First-principles data

HSE06 predicts that BiTiOsO$_{6}$ (Pna2$_{1}$) has a highest magnetic moment on any atom of 1.35 Bohr magnetons, a μ_0M_s of 0.00 T and a magnetic energy difference ΔE = E$_{other}$ − E$_{FM}$ (lowest-energy other order) of -46 meV per magnetic atom. r2SCAN gives Ta$_{12}$Os$_{8}$C$_{11}$ (P-3) an E$_{form}$ of -0.5 eV per atom. r2SCAN predicts that Au$_{3}$AlO$_{4}$ (P-1) has a V/N of 13 Å³/atom. r2SCAN predicts that Fe2Co4AlGe (P4/mmm) has a bulk elastic modulus of 209 GPa. r2SCAN gives Pr$_{2}$Co$_{2}$Al (C2/c) an E$_{form}$ of -0.1 eV per atom. r2SCAN gives Li$_{3}$Mn$_{4}$N$_{4}$ (I-42m) a G of 59 GPa and a Young's modulus of elasticity of 151 GPa. r2SCAN+rVV10 predicts that CuHfTaTe$_{5}$ (Cmc2$_{1}$) has an E$_{form}$ of -0.5 eV per atom. r2SCAN predicts that Y$_{5}$B$_{2}$ (Cmmm) has a volumetric mass density of 4.50 g/cm3, an energy relative to competing phases of 95 meV atom⁻¹, a cohesive energy per atom of 4.89 eV per atom and an electronic density of states at the Fermi level N(E$_{F}$) of 0.96 per eV per atom. r2SCAN gives CuSiO$_{3}$ (Pmma) a V/N of 12 Å³/atom. When CuSiO3 (R-3) is measured, the volume is 15.50 Å³/atom (diffraction). r2SCAN gives Sc$_{2}$VN$_{3}$ (P-3m1) a highest magnetic moment on any atom of 1.21 Bohr magnetons, a μ_0M_s of 0.00 T, a magnitude of the spin polarisation P at the Fermi energy of 0.00 % and a magnetic energy difference ΔE = E$_{other}$ − E$_{FM}$ (lowest-energy other order) of -106.4 meV per magnetic atom. r2SCAN gives Mn2Ag (I4/mmm) a V/N of 16 Å³/atom. r2SCAN+rVV10 predicts that Fe$_{2}$S$_{3}$ (R-3c) has an E$_{form}$ of -0.5 eV per atom. r2SCAN+rVV10 gives YPSe3 (P21/c) a V/N of 25 Å³/atom. r2SCAN gives HfV (R-3m) a V/N of 18 Å³/atom. r2SCAN+rVV10 gives ordered Hf$_{0.5}$Zr$_{0.5}$SnO$_{3}$ (R3m) a volumetric mass density of 6.98 g/cm3, an energy relative to competing phases of 152 meV atom⁻¹ and a cohesive energy per atom of 6.40 eV per atom. r2SCAN+U+rVV10 predicts that Ni$_{16}$O$_{15}$(OH)$_{2}$ (P-3m1) has a total magnetic moment per atom of 0.1 μB per atom. r2SCAN predicts that CoPdZrO6 (P312) has a volumetric mass density of 6.10 g/cm3, an energy relative to competing phases of 86 meV atom⁻¹ and a cohesive energy per atom of 5.19 eV per atom. r2SCAN predicts that Be$_{2}$Al$_{6}$O$_{11}$ (P-1) has an E$_{form}$ of -3.2 eV per atom. r2SCAN gives Fe$_{4}$N (Cmce) a V/N of 11 Å³/atom. Measurements on Fe4N (P-43m) find a volume of 10.89 Å³/atom (diffraction). a Pourbaix diagram (r2SCAN, with tabulated energies of ions and oxides) gives ordered Sr$_{2}$Hf$_{0.5}$Ti$_{0.5}$O$_{4}$ (Cmmm) (pH: 7) a ΔG$_{pbx}$ (pH 7, 1.23 V) of 0.41 eV per atom, a fraction of atoms, not counting oxygen and hydrogen, that pass into solution or the gas phase at pH 7 and a potential of 1.23 V of 67 % and a Pilling–Bedworth ratio for the O-containing solids formed at pH 7 and 1.23 V of 0.3. r2SCAN+rVV10 gives LaBiZnO4 (P21/c) a V/N of 16 Å³/atom. r2SCAN gives the (111) surface of NdRuSi2 (P21/m) a work function Φ of 4.0 eV. r2SCAN+rVV10 gives BeSi2Sb2 (F222) an E$_{form}$ of 0.0 eV per atom. r2SCAN predicts that ScGeNbO$_{6}$ (P-1) has a total magnetic moment per atom of 0.0 μB per atom.